Within r2SCAN+SOC, IrRhPt10 (I4/mmm) (external pressure of 3 GPa) is found to have a volume of 14.9 Å^3/atom.
AgCuF6 (R-3) (+1.2% (11-20) biaxial strain) was studied in HISS, where its volume equals 13.0 Å^3/atom.
Within r2SCAN+SOC, RaSnF6 (R-3) is found to have a volume of 15.4 Å^3/atom.
iridium monosilicide (P2_1/c) was studied in HSE, where its volume equals 13.6 Å^3/atom. In experiments on IrSi (Pnma), the volume is 13.99 Å³/atom (diffraction).
PtNi2Si3 (P4/mmm) was studied in r²SCAN, where its volume equals 12.1 Å^3/atom.
Within HSE, RhPt3 (P4/mmm) is found to have a volume of 14.7 Å^3/atom.
In3AsSb2 (I-4m2) was studied in OFR2, where its volume equals 32.2 Å^3/atom.
Cu2AlGaSe2Te2 (C2) was studied in PET-OMAD-S (machine-learned potential), where its volume equals 24.1 Å^3/atom.
Within GGA-PBEsol, WRh2Cu (Pmmm) is found to have a volume of 13.5 Å^3/atom.
Within BEEF-vdW, TaGeSi (I4mm) is found to have a volume of 15.6 Å^3/atom.
Within r2SCAN+D4, rhombohedral Bi2Te3 (R-3m) (-3.6% uniaxial strain along [1-100]) is found to have a volume of 34.9 Å^3/atom. When unstrained Bi2Te3 (R-3m) is measured, the volume is 33.87 Å³/atom (diffraction).
Al2BP3 (Imm2) (+2.25% (001) biaxial strain) was studied in GGA-PBEsol, where its volume equals 17.6 Å^3/atom.